Within DFT-r2SCAN, AgAsS (Pnma, orthorhombic) (remark: without LO-TO splitting) is found to have a highest Γ-point phonon frequency of 394 cm-1.
W5Ag (Cmmm) was studied in EAM (force field) (remark: without LO-TO splitting), where its highest Γ-point phonon frequency equals 228 cm-1.
AgCu (P4/nmm, tetragonal) was studied in DFT-PBEsol (remark: without LO-TO splitting), where its highest Γ-point phonon frequency equals 222 cm-1.
Within DFT-r2SCAN, C49 titanium disilicide (Cmcm, orthorhombic) (-1% (100) biaxial strain) (remark: without LO-TO splitting) is found to have a highest Γ-point phonon frequency of 482 cm-1.
GaPbO₃ (P3̄1m, trigonal) (constrained to the AlPbO₃ lattice) was studied in MACE-MPA-0 (machine-learned potential) (remark: without LO-TO splitting), where its highest Γ-point phonon frequency equals 563 cm-1.
NiCu₄ (I4/m, tetragonal) (+2.4% biaxial strain parallel to (001), zero out-of-plane strain) was studied in DFT-PBEsol (remark: without LO-TO splitting), where its highest Γ-point phonon frequency equals 224 cm-1.
InSbGeTe₄ (R3m, rhombohedral) was studied in rVV10 (remark: without LO-TO splitting), where its highest Γ-point phonon frequency equals 157 cm-1.
Mg₃N₂ (trimagnesium dinitride) (P6₃/mmc, hexagonal) (-0.75% (0001) biaxial strain) was studied in SG4 (remark: without LO-TO splitting), where its highest Γ-point phonon frequency equals 657 cm-1.
Within DFT-HSE06, GaAl₃N₂Bi₂ (Cmm2, orthorhombic) (constrained to the GaAl₃N₂Sb₂ lattice) (remark: without LO-TO splitting) is found to have a highest Γ-point phonon frequency of 787 cm-1.
FeNi2Ag (R-3m) was studied in DFT-HSE06 (remark: without LO-TO splitting), where its highest Γ-point phonon frequency equals 261 cm-1.
CsCl-type cobalt monosilicide (Pm3̄m, cubic) was studied in AM05 (remark: without LO-TO splitting), where its highest Γ-point phonon frequency equals 299 cm-1. Measurements on CoSi (B20 cubic, P213) find a highest zone-centre phonon of 423.4 cm⁻¹ (single crystal, 40 K, inelastic neutron scattering).
Within DFT-PBEsol, CdZn₂STe₂ (I4̄m2, tetragonal) (uniaxial strain ∥ [001]: +3%) (remark: without LO-TO splitting) is found to have a highest Γ-point phonon frequency of 257 cm-1.
Within PET-MAD-S 1.6 (machine-learned potential), Ti₂Rh (I4/mmm, tetragonal) (-1% (100) biaxial strain) (remark: without LO-TO splitting) is found to have a highest Γ-point phonon frequency of 338 cm-1.
Sr₂CaInC (P4/mmm, tetragonal) was studied in HSE12s (remark: without LO-TO splitting), where its highest Γ-point phonon frequency equals 299 cm-1.
InCl₂Br (C2/m, monoclinic) ([010]–[001] shear strain: +3%) was studied in rVV10 (remark: without LO-TO splitting), where its highest Γ-point phonon frequency equals 264 cm-1.
Within optPBE-vdW, YGaAl₂N₄ (Pmm2, orthorhombic) (remark: without LO-TO splitting) is found to have a highest Γ-point phonon frequency of 682 cm-1.